Compound; Symmetry; Case; Functional; Result; measured
ordered Ta1.5Nb0.5WAg; No. 25; under 6 GPa pressure; r2SCAN meta-GGA; "cell length a 3.268 angstrom; b lattice parameter 6.533 angstrom; c lattice constant 6.302 angstrom; crystallographic density Dx 15.05 g/cm³; average nearest-neighbour interatomic distance 2.766 angstrom; shortest W nearest-neighbour distance 2.737 angstrom"; -
MoO8SrV2; No. 12; -; mTASK; magnetic moment 0.2 μB/atom; -
Cu2UF6; P321; -; SevenNet-0 (machine-learned potential); incompressibility 66 GPa; -
MoO2; Pa-3; -; r2SCAN meta-GGA; volume per atom 10 Å^3/atom; MoO2 (P21/c): volume 10.83 Å³/atom (diffraction)